DFT results

## Mg3Au2Sn3 (Imm2, no. 44)
r2SCAN results
total magnetic moment per atom: 0.0 μ_B/atom

## Ba2Mg3MnSb4 (P3m1, no. 156)
r²SCAN+rVV10 results
enthalpy of formation: -0.9 eV per atom

## NaCuS4 (P2/m)
r2SCAN results
transparency bandwidth above the lowest plasmon energy: 0.27 eV
energy width of the hyperbolic regime: 0.50 eV
C*: 18
lightness in CIE L*a*b* colour space: 57
a* (+ red, − green): 12
CIE 1976 colour parameter b*: 14

## Bi2Po2Te (P-3m1)
rev-vdW-DF2 results
atomic volume: 37 Å³/atom

## BeSi2As2 (I41/amd, no. 141)
PET-OMAD, Reuss's bound at 300 K (on a structure that the potential relaxed and DFT didn't) results
K_R (300 K, MLIP): 78 GPa

## 1T-Sc2CCl2
r²SCAN+rVV10, averaged at 300 K results
⟨m_h*⟩: 1.90 mₑ

## Na4Hf3Se14 (C2/c, no. 15)
HSE06 results
computed minimum direct band gap: 2.17 eV

## ThC2 (P3121)
r²SCAN+rVV10 results
enthalpy of formation: -0.4 eV per atom
experimental value: ThC2 (monoclinic, C2/c): formation enthalpy = -117.2 kJ/mol (298 K)

## H-phase Ti2AlC
r2SCAN results
mass density: 4.04 g/cc
energy relative to competing phases: -13 meV per atom
E_coh: 5.94 eV per atom
density of states at the Fermi level: 0.31 per eV per atom
experimental value: density = 4.1 g/cm³ (211 MAX phase)

## (NO2)PF6 (Cmmm, no. 65)
optB86b-vdW results
computed minimum direct band gap: 2.98 eV

## LiSrGe2 (Pnma, no. 62)
r²SCAN+rVV10 results
atomic volume: 23 Å³/atom

## Hg(IO3)2 (mercury diiodate) (P3, no. 143)
r²SCAN+rVV10 results
atomic volume: 15 Å³/atom
experimental value: Hg(IO3)2 (P21): volume = 15.72 Å³/atom (diffraction)

## ZnSb2Po2I4 (P3m1, no. 156)
HSE06+D3 results
computed VBM–CBM gap: 0.8 eV

## In2SiF6 (Fm-3m, no. 225)
G0W0@r²SCAN (with r²SCAN's spin-orbit coupling added) results
computed G0W0+SOC direct band gap: 6.53 eV
computed energy of the minimum direct gap above E_g in G₀W₀ with SO coupling: 0.00 eV

## AlCH (P4/nmm, no. 129)
r²SCAN+rVV10 results
enthalpy of formation: -0.1 eV per atom

## NaHfRuH6 (F-43m)
r2SCAN results
total magnetic moment per atom: 0.0 μ_B/atom